crystal & symmetry & system & experimental value & method & remark & result \\
\hline
MgFeClBr3 & - & sheet, +1% uniaxial strain in its plane, at right angles to a shortest lattice vector & - & PBEsol & - & net magnetic moment μ 0.7 μB per atom \\
SnMoSe₄ & #164 & - & - & RPBE & - & calculated band-gap energy 0.0 eV \\
ordered Mg₀.₁₂₅Zn₀.₈₇₅O & #6 & under uniaxial strain of -1.5% in the [001] direction & - & HSE06 & - & calculated band-gap energy 2.7 eV \\
zincblende InP & #216 & under +1.2% shear between [110] and [001] & unstrained InP (zincblende, F-43m): highest zone-centre phonon 308.2 cm⁻¹ (4.2 K, quoted from earlier work) & Vashishta (force field) & without LO-TO splitting & highest Γ-point phonon frequency 322 cm^-1 \\
B2 AlRu & - & -3% axial strain along [111] at fixed cross-section & - & PBEsol & without LO-TO splitting & highest Γ-point phonon frequency 373 cm^-1 \\
ErPt₂Si₂ & #139 & - & - & r²SCAN+D3(BJ)-ATM & doubtful: it includes the strain energy of another functional's geometry & ΔH_f -1.1 eV per atom \\
InGaAlAs₃ & #156 & - & - & HSE06 & - & calculated band-gap energy 0.8 eV \\
Co₂Si & #62 & - & a = 4.906, b = 3.729, c = 7.09 Å (powder, Guinier X-ray diffraction, on the paper's own axes), density 7.42 g/cm³ (α (orthorhombic)) & PBEsol & - & lattice parameter a 4.806 Å; cell length b 3.672 Å; c-axis length 6.970 Å; mass per unit volume 7.883 g/cm3; average nearest-neighbor distance 2.281 Å \\
Sr₂PbZrO₆ & #225 & under an applied pressure of 7.5 GPa & - & r2SCAN & - & wavenumber of the lowest-lying optical phonon at the Brillouin zone centre (negative if imaginary) -204.3 cm^-1 \\
Hf2TiGeO8 & P2 & - & - & PBEsol & doubtful & average electron effective mass 1.14 m_0 \\
In2GaP3 & P3m1 & +1.5% biaxial strain in the (0001) plane & - & PBEsol & - & calculated band-gap energy 0.5 eV \\
ordered In₀.₅Ga₀.₅S & - & atomically thin sheet & - & r2SCAN & doubtful & valence band maximum below the vacuum level 6.8 eV \\
Ti₃Mn₃Sn₂ & #187 & under uniaxial strain of -0.5% in the [0001] direction & - & PBE & doubtful & lattice parameter a 5.827 Å; c-axis length 4.473 Å; mass per unit volume 6.890 g/cm3; average nearest-neighbor distance 2.774 Å; minimum distance from Ti to its nearest neighbors 2.748 Å; longest Ti bond length in the first coordination shell 3.077 Å \\
CsTlP2S6 & Imm2 & - & - & PET-OMAD-S (machine-learned potential) & - & mean atomic volume 27 Å3/atom \\
Cr₃Co₃Bi₂ & #187 & - & - & LDA & - & net magnetic moment μ 0.4 μB per atom \\
Ba₂ZrPbO₆ & #87 & +0.8% (001) biaxial strain & - & PBEsol & - & strain-induced change in total energy 1.270 meV per atom; average of the two in-plane principal stresses (tension taken as positive) 1.950 GPa \\
hcp La & P63/mmc & -0.8% biaxial strain in the (0001) plane & unstrained La (Fm-3m): volume 37.30 Å³/atom (diffraction) & revPBE+D3(BJ) & - & mean atomic volume 36 Å3/atom \\
Mg₂ZnO₃ & #164 & -3% axial strain along [0001] at fixed cross-section & - & rigid-ion Morse (force field) & - & wavenumber of the lowest-lying optical phonon at the Brillouin zone centre (negative if imaginary) 174.9 cm^-1 \\
TiNb3Al2C2 & P-3m1 & +2% biaxial strain in the (0001) plane, other dimensions held & - & PBEsol & - & DOS near E_F (about ±0.4 eV) 0.409 states/eV per atom \\
BaCaHf₂O₆ & #25 & - & - & PET-OMat-S+D3(BJ) (machine-learned potential) & - & mean atomic volume 14 Å3/atom \\
In₂S₃ & #166 & - & In2S3 (I41/amd): bulk modulus 57 GPa (powder, 300 K, synchrotron X-ray diffraction in a diamond anvil cell) & LDA & - & K_0 47 GPa \\
Fe₃PbSn & #166 & under +1.8% shear between [0001] and [1-100] & - & PBE & - & net magnetic moment μ 1.3 μB per atom \\
ordered In₀.₅Al₀.₅N & #156 & -2% (11-20) biaxial strain & - & PBEsol & doubtful & static relative permittivity 11 \\
AgIn & #156 & under uniaxial strain of +1.6% in the [0001] direction & - & revPBE & - & calculated band-gap energy 0.0 eV \\